Simulation summary

Task: estimate the DFT-r2SCAN result for AgCdSn [I4mm].
Answer: theoretical band gap 0.00 eV

Q: What does DFT-r2SCAN give for Mg5Au [P4/mmm] (on the lattice of Mg5Ni)?
A: The bulk resistivity at room temperature is 5.2 μΩ·cm.

Q: What does DFT-r2SCAN give for CaRbCsBr4 [I4mm] (in the unit cell of CsRbCaCl4)?
A: The static dielectric constant κ is 7.0.

Task: estimate the rMS-RPBEl result for PtSb2 (platinum diantimonide) [Fm-3m] (remark: doubtful).
Answer: Fermi velocity averaged over the Fermi surface 6.676 10⁵ m/s

Q: What does SevenNet-l3i5 (machine-learned potential) give for LaGe (lanthanum monogermanide) [Pnma]?
A: The atomic volume is 27.1 A^3/atom.
Experiment gives LaGe (Cmcm) a volume of 26.46 Å³/atom (diffraction).

Q: What does DFT-PBEsol give for ZnMoS4 [P2/c]?
A: The atomic volume is 20.0 A^3/atom.

Q: What does DFT-PBEsol give for Ca3SrTe2S2 [Cmmm]?
A: The harmonic average of the effective mass of holes over crystal directions is 0.353 m_e, the G_H is 29.78 GPa, the isotropic Young's modulus in the Voigt–Reuss–Hill (VRH) scheme is 73.61 GPa, the highest Γ-point phonon frequency of the simulation cell is 263.4 cm⁻¹, the mixing enthalpy with respect to Cmmm SrCa3S4 and Cmmm SrCa3Te4 is 96.62 meV per atom and the Poisson's ratio (Hill) is 0.236.

Q: What does DFT-HSE06 give for Zn2Mg2La [I4/mmm] (in the unit cell of SrMg2Zn2)?
A: The DOS near E_F (about ±0.2 eV) is 0.666 states/eV per atom.

Task: estimate the DFT-r2SCAN result for BiAuKRb [Ama2] (remark: doubtful).
Answer: relative permittivity ε_r (electronic contribution, averaged over directions) 7.605 and direction-averaged n(0) 2.758

Task: estimate the MACE-MPA-0 (machine-learned potential) result for AlB6N4P3 [R3m] (biaxial ε_∥ = +1.5%, (0001) plane) (remark: without LO-TO splitting).
Answer: highest-frequency Γ mode without LO–TO splitting 1062 cm⁻¹

Task: estimate the DFT-PBEsol result for Zn2Mg2SeTe3 [Cm].
Answer: average electron effective mass 0.14 m_e

Task: estimate the DFT-r2SCAN result for CsLiMnTe2 [I-4m2] (-1.6% biaxial strain in the (001) plane) (remark: not the ground state).
Answer: magnetic moment 1.00 Bohr magnetons per atom

Task: estimate the DFT-HSE06 result for Ruddlesden–Popper Ti3Sr4O10.
Answer: theoretical minimum vertical band gap 3.677 eV

Q: What does DFT-r2SCAN give for BaSrTi2N4 [I-4]?
A: The density ρ is 4.785 g/cc, the average nearest-neighbor distance is 2.112 Å, the cell length a is 5.691 Å, the lattice parameter c is 8.072 Å, the average distance from Ba to its 4 nearest neighbors is 2.713 Å and the average distance from Sr to its 4 nearest neighbors is 2.648 Å.

Task: estimate the DFT-HSE06 result for CuIrWV [Pmmm].
Answer: v_t (polycrystal) 2.786 km s⁻¹ and Debye characteristic temperature from elastic data 389.6 K

Q: What does rVV10 give for ZrSeTe [C2/m] (uniaxial strain ε = -0.8% along [100])?
A: The lowest q = 0 optical phonon frequency ν_opt (minus sign if imaginary) is 62.44 cm⁻¹.

Task: estimate the DFT-HSE06 result for Sc6Al2NO [Fm-3m].
Answer: DOS near E_F (about ±0.2 eV) 0.461 states/eV per atom, G_H 88.50 GPa, isotropic Young's modulus in the Voigt–Reuss–Hill (VRH) scheme 210.4 GPa, elastic stiffness constant C11 226.0 GPa, elastic stiffness constant C12 56.12 GPa and elastic stiffness constant C44 90.95 GPa

Q: What does SCAN+rVV10 give for PbCdS2 [Amm2] (remark: doubtful: the gap is so narrow that the bands may be crossed or inverted)?
A: The theoretical band gap is 0.06 eV.

Q: What does evGW0@r2SCAN give for TaRuAs [F-43m] (-1.5% biaxial strain in the (111) plane)?
A: The theoretical band gap is 0.78 eV.

Q: What does SG4 give for Au4Si [I-42m] (-4.5% uniaxial strain along [110]) (remark: without LO-TO splitting)?
A: The highest-frequency Γ mode without LO–TO splitting is 346 cm⁻¹.

Task: estimate the DFT-r2SCAN result for B2AsP [P-4m2] ((3+3) SL) (remark: doubtful).
Answer: relative permittivity ε_r (electronic contribution, averaged over directions) 9.028 and direction-averaged n(0) 3.005

Q: What does DFT-HSE06 give for NiYGe2 [Amm2] (remark: without LO-TO splitting)?
A: The highest-frequency Γ mode without LO–TO splitting is 345 cm⁻¹.

Task: estimate the PET-OMAD-S (machine-learned potential) result for PdAg3 [Pm-3m].
Answer: E_form -0.04 eV atom⁻¹

Task: estimate the HSE03 result for SnGaMg6 [P4/mmm].
Answer: atomic volume 21.4 A^3/atom

Task: estimate the DFT (LDA) result for ZnHfZr [I4mm] (remark: without LO-TO splitting).
Answer: highest-frequency Γ mode without LO–TO splitting 192 cm⁻¹

Q: What does DFT-PBEsol give for AgAuMg2 [Fm-3m] (initial space group: Fm-3m)?
A: The atomic volume is 17.4 A^3/atom.

Q: What does DFT-r2SCAN give for ZnPd2Cu [Fm-3m] (+0.8% biaxial strain in the (110) plane)?
A: The DOS near E_F (about ±0.2 eV) is 0.164 states/eV per atom, the Fermi velocity averaged over the Fermi surface is 10.08 10⁵ m/s, the strain energy is 1.534 meV per atom and the average of the two in-plane principal stresses (tension taken as positive) is 2.218 GPa.

Task: estimate the DFT-HSE06 result for BaSrAg2Se3 [Cm].
Answer: average distance from Ba to its 11 nearest neighbors 3.489 Å and average distance from Sr to its 11 nearest neighbors 3.460 Å

Task: estimate the DFT-r2SCAN result for Cs2ZnF4 [I4/mmm] (on the lattice of Fr2ZnF4) (remark: without LO-TO splitting).
Answer: highest-frequency Γ mode without LO–TO splitting 392 cm⁻¹

Task: estimate the DFT-PBEsol result for ZnAuLa2Si2 [P-6m2].
Answer: DOS near E_F (about ±0.2 eV) 0.898 states/eV per atom, G_H 45.22 GPa, isotropic Young's modulus in the Voigt–Reuss–Hill (VRH) scheme 116.0 GPa, elastic stiffness constant C11 167.7 GPa, elastic stiffness constant C12 63.21 GPa and elastic stiffness constant C13 64.03 GPa

Task: estimate the HISS+SOC result for Ti3S5Se [Cm] (in the unit cell of Ge3S5Se).
Answer: theoretical band gap 0.71 eV

Task: estimate the DFT (LDA) result for GaBrI2 [Cm].
Answer: E_form -0.88 eV atom⁻¹